At the DFT-r2SCAN level, rhombohedral B2CTi2 [R-3m, #166] shows a shear modulus of 236 GPa and a Young's modulus of 541 GPa.
At the DFT-r2SCAN level, tetragonal strontium tungsten oxide [I4_1/amd, #141] shows a shear modulus of 23 GPa and a Young's modulus of 62 GPa.
According to DFT-r2SCAN, orthorhombic CN2Ta2W [Amm2, #38] has a shear modulus of 197 GPa and a Young's modulus of 492 GPa.
According to r2SCAN+rVV10, Cs2Te3 [Cmc21] has a shear modulus of 8 GPa and a Young's modulus of 20 GPa.
According to DFT-r2SCAN, cubic Ag3As6Ge3Pb2 [I-43m, #217] has a shear modulus of 28 GPa and a Young's modulus of 73 GPa.
At the DFT-PBEsol level, Nb3C2Se [P63/mmc] shows a shear modulus of 154 GPa and a Young's modulus of 382 GPa.
According to DFT-r2SCAN, orthorhombic BBe2GaO5 [Imma, #74] has a shear modulus of 107 GPa and a Young's modulus of 273 GPa.
At the DFT-r2SCAN level, trigonal Cu2LuS4Sc [P3m1, #156] shows a shear modulus of 40 GPa and a Young's modulus of 104 GPa.
At the DFT-r2SCAN level, RuGaAl [Fdd2] shows a shear modulus of 110 GPa and a Young's modulus of 276 GPa.
According to DFT-r2SCAN, hexagonal AsCsSn [P6_3mc, #186] has a shear modulus of 16 GPa and a Young's modulus of 40 GPa.
According to r2SCAN+rVV10, monoclinic BiInLaSb [P2_1/m, #11] has a shear modulus of 32 GPa and a Young's modulus of 81 GPa.
At the r2SCAN+rVV10 level, hexagonal Te3TmZr2 [P-62m, #189] shows a shear modulus of 60 GPa and a Young's modulus of 147 GPa.
According to DFT-r2SCAN, rhombohedral Co3Nb2Sn2 [R3m, #160] has a shear modulus of 80 GPa and a Young's modulus of 209 GPa.
According to DFT-r2SCAN, orthorhombic Co7Fe2Si3 [Immm, #71] has a shear modulus of 117 GPa and a Young's modulus of 302 GPa.
At the DFT-r2SCAN level, HfTaP2 [Imm2] shows a shear modulus of 109 GPa and a Young's modulus of 271 GPa.
At the DFT-PBEsol level, Nb9AuIn [R3m] shows a shear modulus of 50 GPa and a Young's modulus of 137 GPa.
According to r2SCAN+U, Nb5V4O12 [Pmn21] has a shear modulus of 117 GPa and a Young's modulus of 287 GPa.
At the DFT-r2SCAN level, monoclinic ordered Sr2AgHg0.5Cd1.5V3O12 [C2/c, #15] shows a shear modulus of 31 GPa and a Young's modulus of 85 GPa.
At the DFT-r2SCAN level, AuSi [Pmma] shows a shear modulus of 33 GPa and a Young's modulus of 90 GPa.
At the r2SCAN+D4 level, hexagonal titanium(II) selenide [P-6m2, #187] shows a shear modulus of 88 GPa and a Young's modulus of 214 GPa.
According to r2SCAN+U, orthorhombic NbO4Rb3 [Pnma, #62] (treated as non-magnetic) has a shear modulus of 8.4 GPa and a Young's modulus of 22.8 GPa.
At the r2SCAN+U level, perovskite cerium(III) vanadium(III) oxide [Pnma, #62] shows a shear modulus of 86 GPa and a Young's modulus of 223 GPa.
At the DFT-r2SCAN level, tetragonal chromium disilicide [I4/mmm, #139] shows a shear modulus of 191 GPa and a Young's modulus of 442 GPa. Experiment gives CrSi2 (P6222) a shear modulus of 153.3 GPa (single crystal) and a Young's modulus of 347 GPa.
According to r2SCAN+rVV10, TiNbMoSb2Te5 [Cm] has a shear modulus of 69 GPa and a Young's modulus of 167 GPa.
According to DFT-r2SCAN, L12 FePt3 [Pm-3m] has a shear modulus of 96 GPa and a Young's modulus of 255 GPa.
At the DFT-r2SCAN level, BaTlP [Pnma] shows a shear modulus of 17 GPa and a Young's modulus of 44 GPa.
According to DFT-r2SCAN, orthorhombic Bi2Ca2O7 [Imma, #74] has a shear modulus of 69 GPa and a Young's modulus of 174 GPa.
According to r2SCAN+rVV10, NiAs-type platinum monobismuthide has a shear modulus of 33 GPa and a Young's modulus of 92 GPa.
According to DFT-r2SCAN, LiPdH2 [I41/amd] has a shear modulus of 45 GPa and a Young's modulus of 117 GPa.
At the r2SCAN+rVV10 level, hexagonal Ag3Sn [P6_3/mmc, #194] shows a shear modulus of 29 GPa and a Young's modulus of 80 GPa. Experiment gives Ag3Sn (Pmmn) a Young's modulus of 99 GPa (296 K).
At the DFT-r2SCAN level, rhombohedral MgNiO6Pr2 [R-3, #148] shows a shear modulus of 91 GPa and a Young's modulus of 232 GPa.
According to DFT-r2SCAN, trigonal Ag2CaS2 [P-3m1, #164] has a shear modulus of 29 GPa and a Young's modulus of 76 GPa.